Calculated properties

Q: What does PBEsol give for Nb2WSi3C6 (P3m1)?
A: The average DOS within approximately ±0.4 eV of the Fermi level is 0.285 states/eV per atom.

Task: estimate the PBEsol result for MnFeCo3Ni3 (C2/m).
Answer: crystal density 9.094 g/cm^3, average nearest-neighbour interatomic distance 2.456 angstrom, lattice constant a 6.963 angstrom, unit cell dimension b 6.932 angstrom, lattice constant c 4.937 angstrom and β (conventional cell) 134.7 °

Task: estimate the vdW-DF3-opt2 result for YTaGe (I4/mmm, tetragonal) (lattice parameters set to YZrGe values).
Answer: average DOS within approximately ±0.2 eV of the Fermi level 1.044 states/eV per atom

Task: estimate the B3PW91 result for double perovskite La$_2$FeCoO$_6$ (R$\bar{3}$, rhombohedral) (under uniaxial strain of -1.5% in the [0001] direction).
Answer: largest on-site spin moment 4.069 Bohr magnetons

Q: What does PBEsol give for MnRuZn$_4$ (Immm, orthorhombic) (remark: not the ground state)?
A: The polycrystalline longitudinal sound velocity is 5.349 km/s, the transverse elastic wave velocity in the polycrystal is 2.978 km/s and the θ$_D$ from elastic constants is 416.5 K.

Task: estimate the HSE06 result for Bi2Si2O7 (C2/m) (+1% biaxial strain in the (001) plane).
Answer: theoretical smallest direct gap 3.462 eV, hole conductivity effective mass (directional harmonic mean) 0.867 m_0, elastic strain energy 1.379 meV per atom and ⟨σ$_∥$⟩ (tension positive) 1.664 GPa

Q: What does MACE-MPA-0 (machine-learned potential) give for CaNi$_2$AlSi (I$\bar{4}$m2, tetragonal)?
A: The bulk modulus K is 81 GPa.

Task: estimate the r²SCAN result for Ti$_2$WMn$_3$ (P4/mmm, tetragonal).
Answer: formation enthalpy -0.09 eV atom⁻¹

Task: estimate the Stillinger-Weber (force field) result for Cd$_5$HgS$_3$Se$_3$ (P3m1, trigonal).
Answer: second-order elastic constant C$_{44}$ 30.13 GPa, Poisson's ratio (Voigt–Reuss–Hill average) 0.261, polycrystalline longitudinal sound velocity 4.202 km/s, transverse elastic wave velocity in the polycrystal 2.391 km/s and θ$_D$ from elastic constants 266.1 K

Task: estimate the rVV10 result for C$_{28}$H$_{32}$ZnO$_9$ (C2, monoclinic) (remark: doubtful: the cell isn't fully relaxed).
Answer: V/N 8.9 Å^3/atom

Task: estimate the BEEF-vdW result for Au$_3$In (I4/mmm, tetragonal).
Answer: average DOS within approximately ±0.2 eV of the Fermi level 0.320 states/eV per atom and Fermi velocity averaged over the Fermi surface 11.17 10⁵ m/s

Q: What does r²SCAN give for a nanosheet of HfS$_2$?
A: The hole conductivity effective mass (directional harmonic mean) is 0.269 m_0.

Task: estimate the PBEsol+D3(BJ) result for C2H4N2O2 (P21/c) (at 1.5 GPa).
Answer: theoretical E$_g$ 3.48 eV

When unstrained ZnS (4H, P63mc) is measured, the band gap is 3.85 eV.
Q: What does LDA give for 4H-ZnS (under uniaxial strain of +2% in the [0001] direction)?
A: The theoretical smallest direct gap is 1.885 eV.

Task: estimate the PBEsol result for ScPtPd$_2$ (P4/mmm, tetragonal).
Answer: θ$_D$ from elastic constants 346.4 K

Task: estimate the HSE06 result for Y$_2$Co$_4$SiGe (Amm2, orthorhombic) (spin-restricted).
Answer: theoretical E$_g$ 0.00 eV

Q: What does PBEsol give for YCuO3 (Pm-3m) (on the lattice of LaCuO3)?
A: The average DOS within approximately ±0.2 eV of the Fermi level is 0.219 states/eV per atom.

Task: estimate the PBEsol result for GaB2As3 (P63mc).
Answer: average DOS within approximately ±0.4 eV of the Fermi level 0.110 states/eV per atom

Task: estimate the SevenNet-0 (machine-learned potential) result for cubic ZrO$_2$.
Answer: energy difference ΔE with respect to the Pca21 phase 43.09 meV per atom

Task: estimate the LAK result for GaAl$_4$BSb$_6$ (P3m1, trigonal).
Answer: V/N 28.9 Å^3/atom

As measured, C17H22B10 (P-1) has a volume of 9.63 Å³/atom (293 K, diffraction).
Q: What does r2SCAN+D3(BJ) give for C$_{17}$H$_{22}$B$_{10}$ (P$\bar{1}$, triclinic) (remark: doubtful: the cell isn't fully relaxed)?
A: The V/N is 9.0 Å^3/atom.

Q: What does r²SCAN give for Ti$_2$PtNiSi$_2$ (R3m, rhombohedral) (under uniaxial strain of -1.2% in the [11$\bar{2}$0] direction)?
A: The photon energy at which the absorption coefficient reaches 10 μm⁻¹ is 1.592 eV, the reflectance (589 nm) is 54.75 %, the RI at 589 nm is 5.812, the 589 nm extinction coefficient is 2.230, the RI at 193 nm is 2.037 and the 193 nm extinction coefficient is 2.355.

Q: What does HSE06+D3(BJ) give for Ga2As2Se3Te3 (P2/m)?
A: The theoretical E$_g$ is 0.00 eV.

Task: estimate the r2SCAN+rVV10 result for Ti$_4$MoWSe$_2$Te$_{10}$ (Cm, monoclinic) (under uniaxial strain of -3% in the [010] direction).
Answer: longest Te–X distance (X = first-shell neighbor) 2.793 angstrom and mean strain normal to the load axis 0.918 %

Q: What does PET-MAD-S 1.6 (machine-learned potential) give for SrAgZn (P$\bar{6}$2m, hexagonal)?
A: The Hill shear modulus is 14.88 GPa, the VRH Young's modulus is 39.60 GPa, the second-order elastic constant C$_{11}$ is 47.67 GPa, the second-order elastic constant C$_{12}$ is 29.33 GPa, the second-order elastic constant C$_{13}$ is 33.88 GPa and the second-order elastic constant C$_{33}$ is 68.64 GPa.

Task: estimate the HSEsol result for Mg$_5$Y (P4/mmm, tetragonal).
Answer: average DOS within approximately ±0.2 eV of the Fermi level 0.359 states/eV per atom

Q: What does PBEsol+SOC give for ZrCuAl (Imma, orthorhombic)?
A: The average DOS within approximately ±0.2 eV of the Fermi level is 1.187 states/eV per atom.

Task: estimate the AM05 result for PbMnWO$_6$ (P312, trigonal) (magnetic configuration: parallel).
Answer: theoretical E$_g$ 1.17 eV

When unstrained MoB (I41/amd) is measured, the volume is 10.23 Å³/atom (diffraction).
Q: What does PBEsol give for alpha-MoB (under uniaxial strain of +1% in the [001] direction)?
A: The V/N is 10.2 Å^3/atom.

Q: What does AM05 give for SrAu2GeO4 (I222) (-2% uniaxial strain along [010])?
A: The theoretical smallest direct gap is 1.116 eV.

Q: What does rVV10 give for C10H10Cl4N2Pt (C2/m) (at 6 GPa)?
A: The lowest optical phonon frequency at Γ (imaginary shown as negative) is 72.38 1/cm.

Task: estimate the PBEsol result for Mo$_4$VN$_4$ (I4/m, tetragonal).
Answer: V/N 10.2 Å^3/atom